First-principles data

At the PET-OMAD-S (machine-learned potential) level, tetragonal PbGe$_{2}$Si$_{5}$ (space group I$\bar{4}$2m) shows a shear modulus (Hill average) of 37.91 GPa, a Young's modulus (Hill average) of 96.47 GPa, an elastic constant C11 of 106.5 GPa, an elastic constant C12 of 50.84 GPa, an elastic constant C13 of 53.96 GPa and an elastic constant C33 of 104.6 GPa.
According to SOGGA11, tetragonal SrTa$_{2}$Si$_{2}$C (space group P4/mmm) has a volume of 19 Å³ per atom.
At the DFT-PBEsol level, orthorhombic Sc$_{2}$Ni$_{8}$AlIn intermetallic (space group Immm) shows a density of states within about 0.4 eV of the Fermi level of 0.753 states/eV per atom, a shear modulus (Hill average) of 70.45 GPa, a Young's modulus (Hill average) of 183.6 GPa, a highest zone-centre vibration of the computed cell of 460.4 cm⁻¹, an energy of mixing from ScNi4Al and ScNi4In in the Cmmm structure of 0.917 meV/atom and a Poisson's ratio (Hill average) of 0.303.
At the DFT-r2SCAN level, orthorhombic Ni$_{4}$Mn$_{3}$Cu intermetallic (space group Fmm2) shows a volume of 12 Å³ per atom.
At the DFT-PBEsol level, hexagonal HfZrNi$_{4}$Al$_{2}$ intermetallic (space group P$\bar{6}$m2) shows a volume of 14 Å³ per atom.
At the DFT-r2SCAN level, In3Al2P3As2 (space group R3m) shows an electron effective mass of 0.10 electron masses.
According to DFT-PBEsol, tetragonal CuAsO$_{4}$ (space group I$\bar{4}$) has a bulk modulus of 43 GPa.
At the DFT-r2SCAN level, monoclinic SrTa$_{2}$O$_{6}$ (strontium tantalum oxide) (space group C2/m) shows a lattice constant a of 9.983 Å, a lattice constant b of 3.864 Å, a lattice constant c of 7.558 Å, a density of 6.848 g/cm³, a mean distance to the nearest neighbour of 1.946 Å and a β of the conventional cell of 114.9 °.
According to PET-OMat-S (machine-learned potential), GaAl5N6 (space group P3m1) has a volume of 11 Å³ per atom.
At the PET-OMat-S (machine-learned potential) level, orthorhombic CaLaRuNi intermetallic (space group Amm2) (remark: without LO-TO splitting) shows a highest zone-center phonon of 246 cm⁻¹.
At the DFT-HSE06 level, MoHf3CN3 (space group Pm-3m, cubic) shows a formation energy of -1.2 eV per atom.
According to PET-OMat-S+D3(BJ) (machine-learned potential), tetragonal ZrGeO$_{4}$ (space group I$\bar{4}$m2) has a shear modulus (Hill average) of 49.67 GPa, a Young's modulus (Hill average) of 136.1 GPa, an elastic constant C11 of 293.9 GPa, an elastic constant C12 of 102.8 GPa, an elastic constant C13 of 134.8 GPa and an elastic constant C33 of 236.8 GPa.
According to PET-OMat-S (machine-learned potential), B19 TiPt (space group Pmma) (+4.5% uniaxial strain along [001]) has a volume of 16 Å³ per atom. When unstrained TiPt (Pm-3m) is measured, the volume is 16.26 Å³/atom (diffraction).
According to DFT-HSE06, B2NP (space group P3m1) (+3% biaxial strain in the (10-10) plane) has a calculated smallest direct gap of 1.374 eV, an energy relative to the unstrained cell of 28.23 meV/atom and a mean in-plane stress, positive in tension of 16.59 GPa.
At the DFT-PBEsol level, tetragonal K$_{2}$Ti$_{2}$F$_{4}$BrCl$_{3}$ (space group I4mm) shows a volume of 21 Å³ per atom.
At the MACE-MPA-0 (machine-learned potential) level, hexagonal Sc$_{2}$GeTe (space group P6$_{3}$/mmc) (+2.4% uniaxial strain along [11-20]) shows a lowest optical phonon at the zone centre (negative if imaginary) of 72.98 cm⁻¹.
At the DFT-PBEsol level, orthorhombic SrSc$_{2}$O$_{4}$ (strontium scandium oxide) (space group Ama2) (remark: without LO-TO splitting) shows a highest zone-center phonon of 728 cm⁻¹.
According to SevenNet-l3i5 (machine-learned potential), rhombohedral K$_{2}$TlAsI$_{6}$ (space group R3) has an elastic constant C44 of 2.18 GPa, a Poisson's ratio (Hill average) of 0.364, a longitudinal speed of sound in a polycrystal of 1.332 km/s, a transverse speed of sound in a polycrystal of 0.615 km/s and an elastic Debye temperature of 56.56 K.
At the DFT (LDA) level, tetragonal TaRhIr$_{2}$ intermetallic (space group P4/mmm) (on the lattice of TaRhNi2) shows a density of states within about 0.2 eV of the Fermi level of 0.329 states/eV per atom and a mean Fermi velocity of 7.322 10⁵ m/s.
At the DFT-r2SCAN level, CdInAlSe3Te (space group P1) (+1.2% uniaxial strain along [100]) shows a lowest optical phonon at the zone centre (negative if imaginary) of 55.25 cm⁻¹, a mean electronic relative permittivity of 6.517 and a long-wavelength refractive index (mean over directions) of 2.553.
According to DFT-r2SCAN, CaHfIr2Al (space group I-4m2) has a resistivity from phonons at 300 K (in the basal plane) of 28.38 μΩ cm, a resistivity from phonons at 300 K (along c) of 21.88 μΩ cm, an electron-phonon coupling constant λ of 0.293 and an electrons' mean free path at 300 K of 7.720 nm.
According to vdW-DF3-opt2, hexagonal BaAuSi (barium gold silicide) (space group P6$_{3}$/mmc) has a density of states within about 0.2 eV of the Fermi level of 0.745 states/eV per atom.
At the DFT (LDA) level, monoclinic GaBrI$_{2}$ (space group Cm) shows a hole mass (harmonic mean over directions) of 0.879 m_e, a shear modulus (Hill average) of 6.56 GPa, a Young's modulus (Hill average) of 16.86 GPa and a Poisson's ratio (Hill average) of 0.285.
According to TM, trigonal La$_{2}$O$_{2}$Te (space group P$\bar{3}$m1) has a formation energy of -3.0 eV per atom.